First-principles data

Q: What does DFT (LDA) give for MgLi$_{2}$SiSe$_{2}$S$_{2}$ (C2)?
A: The enthalpy of formation is -1.11 eV/atom.

Q: What does N12-SX give for a CdHg$_{2}$S$_{2}$Se(010) slab (Cmc2$_{1}$) (3.6 Å film)?
A: The theoretical band gap is 2.03 eV.

Task: estimate the DFT-PBEsol result for a Ru$_{2}$ZnO$_{6}$(101) slab (P4$_{2}$/mnm) (8.1 Å film).
Answer: electron work function 6.27 eV

Task: estimate the BEEF-vdW result for Fe substituting for Cu (next to 3 Ag and 9 Cu) in Ag3Cu2 (R-3m) (1 in 16).
Answer: near-Fermi-level density of states (DOS, window half-width ≈ 0.4 eV) 0.335 states/eV per atom, spin polarization near the Fermi level -16.26 %, total spin magnetic moment of the cell 2.626 μB and largest single-site spin moment (m$_{max}$) 2.816 μB

Q: What does DFT (LDA) give for a neutral missing Bi atom in BiTeS$_{2}$O (P4/nmm) (40-atom cell)?
A: The near-Fermi-level density of states (DOS, window half-width ≈ 0.4 eV) is 0.257 states/eV per atom.

Task: estimate the DFT (LDA) result for PtPd$_{2}$Te$_{6}$ (R-3) (remark: doubtful: it includes the strain energy of another functional's geometry).
Answer: enthalpy of formation -0.32 eV/atom

Q: What does HSE03 give for a neutral P interstitial in Ta$_{2}$BP (P6$_{3}$/mmc) (32-atom cell)?
A: The near-Fermi-level density of states (DOS, window half-width ≈ 0.4 eV) is 0.255 states/eV per atom.

Task: estimate the DFT-PBEsol result for an As substitutional on Se (next to 1 Mn, 1 Nb and 2 V) in NbVMnSe$_{4}$ (P1) (1 in 16).
Answer: near-Fermi-level density of states (DOS, window half-width ≈ 0.4 eV) 0.589 states/eV per atom, spin polarization near the Fermi level -2.32 %, total spin magnetic moment of the cell 0.629 μB and largest single-site spin moment (m$_{max}$) 3.592 μB

Q: What does vdW-DF-cx give for a Zn substitutional on Ga (site 2 of 3) in Ga$_{3}$Al$_{3}$AsSb$_{5}$ (P3m1) (1 in 12)?
A: The theoretical largest eigenvalue gap in the neighborhood of the Fermi level is 0.289 eV and the theoretical energy gap between occupied and unoccupied states is 0.000 eV.

Q: What does DFT-r2SCAN give for MnAl$_{4}$ (I4/m)?
A: The net magnetic moment μ is 0.43 Bohr magnetons per atom.

Q: What does DFT-r2SCAN give for a neutral missing Ti atom (site 7 of 9) in Ti$_{13}$Si$_{3}$ (Pmm2) (32-atom cell, Si-rich)?
A: The formation energy E$_{f}$ is 1.20 eV.

Task: estimate the DFT-HSE06 result for the (001) surface of Sr2SiO4 (Fddd) (16.1 Å film).
Answer: CBM depth below vacuum 1.81 eV

Task: estimate the BEEF-vdW result for a Ti$_{2}$RuAu(110) slab (P4/mmm) (4.3 Å film).
Answer: near-Fermi-level density of states (DOS, window half-width ≈ 0.2 eV) 1.194 states/eV per atom

Task: estimate the GW (G₀W₀@r²SCAN) result for a neutral missing Se atom (site 3 of 4) in HgZnSe$_{2}$ (P1) (32-atom cell).
Answer: theoretical largest eigenvalue gap in the neighborhood of the Fermi level 1.662 eV and theoretical energy gap between occupied and unoccupied states 1.662 eV

Q: What does DFT-r2SCAN give for a TaNb$_{2}$O$_{6}$(001) slab (P4$_{2}$/mnm) (17.5 Å film)?
A: The avg. NN distance r$_{NN}$ is 1.998 Å, the z$_{max}$ − z$_{min}$ of the slab's atomic positions is 16.07 Å and the shortest interatomic distance d$_{min}$ is 1.944 Å.

In experiments on undoped LaVO4 (monoclinic monazite, P21/c), the band gap is 3.5 eV (powder).
Q: What does DFT-HSE06 give for an Ir substitutional on vanadium in monoclinic lanthanum orthovanadate (1 in 4)?
A: The theoretical largest eigenvalue gap in the neighborhood of the Fermi level is 2.717 eV and the theoretical energy gap between occupied and unoccupied states is 2.717 eV.

Task: estimate the DFT-PBEsol result for a Cl substitutional on Te (site 1 of 5) in Ga$_{7}$Te$_{10}$ (R32) (1 in 20).
Answer: ΔE$_{sub}$ -0.37 eV

Q: What does DFT-r2SCAN give for a La substitutional on Sr in Sr$_{3}$Pt (P312) (1 in 18)?
A: The cell length a is 7.427 Å, the unit-cell edge length c is 7.083 Å, the avg. dopant–NN distance (2 neighbors) is 2.790 Å and the change in average atomic volume is -0.645 %.

Q: What does DFT-r2SCAN give for a BaPtTe(11-20) slab (P6$_{3}$/mmc) (4.6 Å film)?
A: The E$_{vac}$ − E$_{VBM}$ is 2.91 eV.

Q: What does DFT-r2SCAN give for In$_{5}$Ga$_{2}$N$_{7}$ (I-4m2)?
A: The cell length a is 3.422 Å and the unit-cell edge length c is 34.19 Å.

Task: estimate the PET-MAD-S 1.6 (machine-learned potential) result for the (100) surface of BeAg2SnS4 (I-4) (5.6 Å film).
Answer: surface formation energy 0.65 J/m²

Task: estimate the r²SCAN+SOC result for Sc$_{2}$ZrGa$_{2}$ (P4/mbm) (remark: doubtful: it includes the strain energy of another functional's geometry).
Answer: enthalpy of formation -0.55 eV/atom

Task: estimate the HSE12s result for a neutral Ir vacancy (site 2 of 4) in Y3ZrIr8 (Cm) (36-atom cell) (remark: doubtful: the average over energy may be far from the value at the Fermi level itself, and can even change the other way).
Answer: near-Fermi-level density of states (DOS, window half-width ≈ 0.4 eV) 0.567 states/eV per atom

Task: estimate the DFT-HSE06 result for a neutral missing Ag atom (14-fold site) in Sc$_{4}$ZrAg$_{3}$ (P4/mmm) (32-atom cell).
Answer: near-Fermi-level density of states (DOS, window half-width ≈ 0.4 eV) 0.782 states/eV per atom